## Zr6CdGa in Pm-3
TM results
cell volume per atom: 21 A^3/atom

## TiCu2Al in P63/mmc
r2SCAN results
electron-phonon resistivity at 300 K: 31 uOhm cm

## Co5Al3 in Im-3m
EAM (force field) results
cell volume per atom: 13 A^3/atom

## TaVCu6Zn4 in I4/mmm
PBEsol results
B_0: 152 GPa

## Sb2Se2Te in R-3m, under uniaxial strain of -2% in the [0001] direction
rev-vdW-DF2 results
lattice constant a: 4.180 Å
lattice constant c: 28.41 Å
density: 6.133 g/cm3
average nearest-neighbor distance: 2.906 Å
minimum distance from Sb to its nearest neighbors: 2.841 Å
first-shell Sb bond distance (max.): 3.164 Å
experiment: unstrained Sb2Se2Te (tetradymite type, R-3m): a = 4.105 Å

## MnO in P63mc
PBEsol results
remark: not the ground state; without LO-TO splitting
maximum zone-center phonon frequency (no LO-TO splitting): 425 cm^-1
experiment: MnO (rock salt, paramagnetic, Fm-3m): highest zone-centre phonon = 262.1 cm⁻¹ (300 K, inelastic neutron scattering)

## Sr2Ca4TeSe5 in C2, sheared by +2.25% between the [100] and [010] axes
SevenNet-l3i5+D3(BJ) (machine-learned potential) results
remark: without LO-TO splitting
maximum zone-center phonon frequency (no LO-TO splitting): 226 cm^-1

## GaBP2 in P-4m2, under 8 GPa
GW (G0W0@r2SCAN) results
calculated E_g^dir: 1.474 eV